Compound  Space group  Theory  Result  expt.
C14H20CoSi2  P21  r2SCAN+rVV10  dNN(C–H) 1.08 angstrom; shortest C–C bond length 1.41 angstrom; dNN(Si–C) 1.87 angstrom; dNN(Co–C) 2.04 angstrom  -
Ba2PdZn5  Cmcm  r²SCAN  Ba 5p PDOS per atom integrated over occupied states 6.0; occupied Ba 5p band center relative to the Fermi level -13.74 eV; Pd 4d PDOS per atom integrated over occupied states 9.7; occupied Pd 4d band center relative to the Fermi level -2.72 eV; Zn 3d PDOS per atom integrated over occupied states 10; occupied Zn 3d band center relative to the Fermi level -7.40 eV  -
BaNi2SbAs  P4/nmm  r²SCAN  ρλ figure of merit along the worst transport axis 60.1 ×10⁻¹⁶ Ω m²  -
Cs4AtBr3  Cmmm  r2SCAN+rVV10  VB1–VB2 splitting 0.09 eV  -
Na3AuIn2  Fd-3m  r²SCAN  mean net atomic charge of Na from Bader analysis 0.75 e; mean net atomic charge of Au from Bader analysis -1.21 e; mean net atomic charge of In from Bader analysis -0.51 e  -
SrCaZr2O6  Cmmm  r2SCAN + spin-orbit coupling  valence-band spin splitting 0.00 meV; k-linear spin-splitting coefficient of the valence band 0.00 eV Å; CB spin splitting 0.00 meV; conduction band spin splitting parameter αc 0.00 eV Å  -
ZrFe4P2  P42/mnm  r²SCAN  4d-projected local density of states at the Fermi level per eV per zirconium atom 0.44; 3d-projected local density of states at the Fermi level per eV per iron atom 0.71; 3p-projected local density of states at the Fermi level per eV per phosphorus atom 0.14  -
Ca2Al2SiO7  P21  r²SCAN  bulk elastic modulus 109 GPa  Ca2Al2SiO7 (alloy, P-421m): bulk modulus = 106.1 GPa (synchrotron X-ray diffraction)
V5MoRu4  P4/mmm  r²SCAN  Mo magnetic moment -0.17 Bohr magnetons  -
Cs2NaRuCl6  P-3m1  r2SCAN+rVV10  ΔE_hull 5 meV per atom; E_coh per atom 3.48 eV atom⁻¹; density 3.59 g/cc  -
RaCuFeF7  C2  r2SCAN+U  largest on-site spin moment (sphere-integrated) 4.03 Bohr magnetons; energy difference E_non-AM − EAM between the most stable non-altermagnetic and altermagnetic orders -1.4 meV per magnetic atom  -
VCrCo2  P4/mmm  r²SCAN  density of states at the Fermi energy 0.66 per eV per atom  -